## Ga₂O₂Se (I4/mmm, No. 139)
WC results
volume: 13 Å3/atom

## SiO₂ (P6₂22, No. 180), -1.2% biaxial strain in the (10-10) plane
non-SCC DFTB (tight binding) results
volume: 13 Å3/atom
observed: unstrained SiO2 (P6222): volume = 13.23 Å³/atom (diffraction)

## ordered ZnS₀.₆Se₀.₄ (R3m, No. 160)
Stillinger-Weber (force field) results
volume: 21 Å3/atom

## FeSi-type RuSi (P213), +1.5% biaxial strain in the (110) plane
MACE-MPA-0 (machine-learned potential) results
volume: 13 Å3/atom